First-principles data

formula; space group; case; observed; functional; remark; result
L12 PdAu3; Pm-3m, No. 221; -; PdAu3 (alloy, Fm-3m): formation enthalpy -32 kJ/mol (298 K, direct reaction calorimetry); DFT-PBEsol; -; formation enthalpy -0.07 eV atom⁻¹
CaCdS2O8(010) slab; Amm2, No. 38; 3.5 Å film; -; HSE06@PBE; -; conduction band minimum below the vacuum level 3.53 eV
ErTlSeTe; R3m; -; -; DFT-PBE; -; "lattice constant a 4.333 Å; calculated density 7.482 g/cm^3; mean nearest-neighbor separation 3.067 Å; shortest interatomic contact 2.889 Å"
rock-salt YbS(001) slab; Fm-3m, No. 225; 11.3 Å film; bulk YbS (Fm-3m): band gap 1.0 eV (approximate value); SCAN; 4f levels left out; calculated Eg 2.37 eV
MgZn3O4; P3m1; Fe substituting for Zn (site 2 of 3), 1 in 12; MgZn3O4 (alloy, P63mc): band gap 3.83 eV (film, optical absorption); DFT-HSE06; doubtful; calculated max. energy gap near EF 1.566 eV
ordered W0.25Mo0.75Se2; Pmm2, No. 25; neutral tungsten self-interstitial (W_i), 24-atom cell; -; GFN1-xTB (tight binding); -; calculated occupied-unoccupied gap 0.000 eV
Al4P3As; Pm; -; -; DFT-r2SCAN; -; "lattice constant a 6.405 Å; cell length b 3.896 Å; length of lattice vector c 6.750 Å"
BiSb3Se2Te4; Cm, No. 8; free-standing 2D crystal, 1 layer; -; PBEsol+D3(BJ); -; average electron effective mass 0.09 m_e
Hg3AsSe3SI; P63mc, No. 186; free-standing 2D crystal, 2 layers; -; PBE+D3(BJ); -; average electron effective mass 0.23 m_e
YAl2Ge2(11-20) slab; P-3m1, No. 164; 4.2 Å film; -; DFT (LDA); -; calculated Eg 0.00 eV
CuPt-ordered Ga2PAs; R3m; (11-20) surface, 5.9 Å film; -; PBEsol+D3(BJ); -; ionization energy 5.10 eV
Ga2Al4PAs5; P3m1, No. 156; neutral gallium-on-arsenic antisite (Ga_As) (site 4 of 5), 36-atom cell, from the pure elements; -; DFT-r2SCAN; doubtful: it includes the strain energy of another functional's geometry; formation energy E_f 3.50 eV
HfZrWN3; Imm2; (010) surface, 4.5 Å film; -; DFT (LDA); -; DOS within ~0.2 eV of EF 0.306 states/eV per atom
MgCd2SeTe2(010) slab; Cm, No. 8; 6.7 Å film; -; HSE06@PBE; -; calculated min. direct gap 2.570 eV
Nb3Mo3N4; P4mm, No. 99; -; -; SevenNet-0 (machine-learned potential); -; "polycrystalline shear modulus in the Voigt-Reuss-Hill approximation 50.98 GPa; isotropic Young's modulus in the Voigt–Reuss–Hill (VRH) scheme 142.9 GPa; c11 376.8 GPa; c12 255.5 GPa; c13 147.0 GPa; c33 348.4 GPa"
Sb2Te3; Immm; -; Sb2Te3 (R-3m): density 6.52 g/cm³; DFT-PBEsol; -; "lattice constant a 4.303 Å; cell length b 6.238 Å; length of lattice vector c 22.80 Å; calculated density 6.799 g/cm^3; mean nearest-neighbor separation 3.068 Å; shortest interatomic contact 3.027 Å"